Task: estimate the revPBE+D3(BJ) result for CdZnTe₂ (P4̄m2) (remark: without LO-TO splitting).
Answer: maximum zone-center phonon frequency (no LO-TO splitting) 182 cm⁻¹

Task: estimate the Stillinger-Weber (force field) result for HgZnS₂ (P3m1) (+0.8% uniaxial strain along [0001]) (remark: without LO-TO splitting).
Answer: maximum zone-center phonon frequency (no LO-TO splitting) 446 cm⁻¹

Task: estimate the DFT (r2SCAN) result for AlN (F-43m) (remark: without LO-TO splitting).
Answer: maximum zone-center phonon frequency (no LO-TO splitting) 669 cm⁻¹
Experimentally, AlN (F-43m) has a highest zone-centre phonon of 646 cm⁻¹ (film, infrared spectroscopic ellipsometry).

Q: What does MACE-MPA-0+D3(BJ) (machine-learned potential) give for Sr₂BiNbO₆ (I4/m) (remark: without LO-TO splitting)?
A: The maximum zone-center phonon frequency (no LO-TO splitting) is 727 cm⁻¹.

Task: estimate the MACE-MPA-0 (machine-learned potential) result for GdGaGe (P6̄m2) (remark: without LO-TO splitting).
Answer: maximum zone-center phonon frequency (no LO-TO splitting) 259 cm⁻¹

Task: estimate the SevenNet-0 (machine-learned potential) result for HfTi₂N₃ (I4/mmm) (remark: without LO-TO splitting).
Answer: maximum zone-center phonon frequency (no LO-TO splitting) 556 cm⁻¹

Q: What does SevenNet-l3i5 (machine-learned potential) give for tungsten(VI) oxide (Pm3̄m) (+1.6% uniaxial strain along [001]) (remark: without LO-TO splitting)?
A: The maximum zone-center phonon frequency (no LO-TO splitting) is 587 cm⁻¹.

Q: What does rigid-ion Morse (force field) give for zirconium titanate (I4̄m2) (-3% biaxial strain in the (001) plane, other dimensions held) (remark: without LO-TO splitting)?
A: The maximum zone-center phonon frequency (no LO-TO splitting) is 1094 cm⁻¹.
Measurements on unstrained ZrTiO4 (alloy, Pbcn) find a highest zone-centre phonon of 799 cm⁻¹ (Raman spectroscopy).

Q: What does SevenNet-0 (machine-learned potential) give for TaRu3 (Pm-3m) (remark: without LO-TO splitting)?
A: The maximum zone-center phonon frequency (no LO-TO splitting) is 144 cm⁻¹.

Task: estimate the PET-OMat-S (machine-learned potential) result for ZrCd₂ (Fd3̄m) (remark: without LO-TO splitting).
Answer: maximum zone-center phonon frequency (no LO-TO splitting) 237 cm⁻¹

Q: What does GFN1-xTB (tight binding) give for wurtzite InN (P63mc) (-2.25% biaxial strain in the (11-20) plane, other dimensions held) (remark: without LO-TO splitting)?
A: The maximum zone-center phonon frequency (no LO-TO splitting) is 454 cm⁻¹.
In experiments on InN (F-43m), the highest zone-centre phonon is 457 cm⁻¹ (film, Raman scattering).

Task: estimate the MACE-MPA-0 (machine-learned potential) result for AuAlSe2 (P3m1) (remark: without LO-TO splitting).
Answer: maximum zone-center phonon frequency (no LO-TO splitting) 375 cm⁻¹

Task: estimate the MACE-MPA-0 (machine-learned potential) result for SrAg₄CaO₄ (C2) (remark: without LO-TO splitting).
Answer: maximum zone-center phonon frequency (no LO-TO splitting) 498 cm⁻¹

Q: What does DFT-PBE give for AgIn (P4/mmm) (-1% biaxial strain in the (100) plane) (remark: without LO-TO splitting)?
A: The maximum zone-center phonon frequency (no LO-TO splitting) is 123 cm⁻¹.

Task: estimate the PET-OMat-S (machine-learned potential) result for Zn₆S₅Te (P3m1) (remark: without LO-TO splitting).
Answer: maximum zone-center phonon frequency (no LO-TO splitting) 328 cm⁻¹

Q: What does SevenNet-0 (machine-learned potential) give for W₂GeSi₃ (Cmmm) (-3% uniaxial strain along [100]) (remark: without LO-TO splitting)?
A: The maximum zone-center phonon frequency (no LO-TO splitting) is 345 cm⁻¹.

Task: estimate the DFT-PBEsol result for InBP₂ (R3m) (remark: without LO-TO splitting).
Answer: maximum zone-center phonon frequency (no LO-TO splitting) 719 cm⁻¹

Q: What does DFT-PBEsol give for spinel Y2CdS4 (Fd-3m) (+1% biaxial strain in the (001) plane, other dimensions held) (remark: without LO-TO splitting)?
A: The maximum zone-center phonon frequency (no LO-TO splitting) is 322 cm⁻¹.

Task: estimate the DFT-PBE result for rock-salt RbF (Fm-3m) (remark: without LO-TO splitting).
Answer: maximum zone-center phonon frequency (no LO-TO splitting) 136 cm⁻¹
In the lab, it shows a highest zone-centre phonon of 156 cm⁻¹ (far-infrared reflection).

Q: What does SevenNet-l3i5+D3(BJ) (machine-learned potential) give for Pb₂BrI₃ (P3m1) (remark: without LO-TO splitting)?
A: The maximum zone-center phonon frequency (no LO-TO splitting) is 121 cm⁻¹.

Q: What does PET-OMat-S+D3(BJ) (machine-learned potential) give for MoSTe (R3m) (+2.4% biaxial strain in the (0001) plane) (remark: without LO-TO splitting)?
A: The maximum zone-center phonon frequency (no LO-TO splitting) is 412 cm⁻¹.

Task: estimate the GFN1-xTB (tight binding) result for GaB₃N₂P₂ (Imm2) (+1.6% biaxial strain in the (010) plane, other dimensions held) (remark: without LO-TO splitting).
Answer: maximum zone-center phonon frequency (no LO-TO splitting) 1176 cm⁻¹

Task: estimate the CHGNet 0.3.0 (machine-learned potential) result for HgZn3S4 (P-4m2) (remark: without LO-TO splitting).
Answer: maximum zone-center phonon frequency (no LO-TO splitting) 289 cm⁻¹

Q: What does DFT-PBEsol give for Al₄PAsSb₂ (P3m1) (on the lattice of Ga4PAsSb2) (remark: without LO-TO splitting)?
A: The maximum zone-center phonon frequency (no LO-TO splitting) is 428 cm⁻¹.